crystal  symmetry  case  theory  remark  result  measured
FeIr₃Rh  Cm, no. 8  -  r²SCAN  not the ground state  net magnetic moment 0.7 μB per atom  -
W₈NbMo  P1̄, no. 2  -  PBEsol  -  formation energy 0.0 eV per atom  -
Ti₂Ge  I4/mcm, no. 140  -  r2SCAN+SOC  -  density of states within about 0.2 eV of the Fermi level 0.458 states/eV per atom; energy relative to the P-62m structure 59.78 meV/atom  -
VWN₂  P6̄2m, no. 189  -  HSE06  doubtful: it includes the strain energy of another functional's geometry  formation energy -0.8 eV per atom  -
A15 Ta₃Pt  -  -  PBEsol  -  volume 17 Å³ per atom  -
ZnCdSSe  Cm, no. 8  -0.5% biaxial strain in the (001) plane  BLYP+D3(BJ)  -  calculated smallest direct gap 1.169 eV  Cd0.5Zn0.5S0.5Se0.5 (wurtzite, P63mc): band gap = 2.45 eV (film, 300 K, optical transmission)
LiPdGa₂  Fm3̄m, no. 225  -  r²SCAN  -  formation energy -0.5 eV per atom  -
Ti₂Si  P6₃/mmc, no. 194  -  MACE-MPA-0 (machine-learned potential)  -  volume 15 Å³ per atom  -
CaLaTeSe  R3m  -  r²SCAN  -  volume 30 Å³ per atom  -
RuAl₂  I4/mmm, no. 139  -2.25% uniaxial strain along [110]  PBEsol+DMFT  -  largest lasting moment of a d shell in the paramagnet 0.000 μB; largest instantaneous moment of a d shell 1.376 μB; mass enhancement of the quasiparticles 1.090  -
CdAgBi  P6₃mc, no. 186  -  HSE06  -  density of states within about 0.2 eV of the Fermi level 0.309 states/eV per atom; elastic constant C11 61.54 GPa; elastic constant C12 66.86 GPa; elastic constant C13 41.25 GPa; elastic constant C33 65.23 GPa; elastic constant C44 9.31 GPa  -
ScHf3N4  Cmmm  -  PET-OMat-S (machine-learned potential)  -  formation energy -1.9 eV per atom  -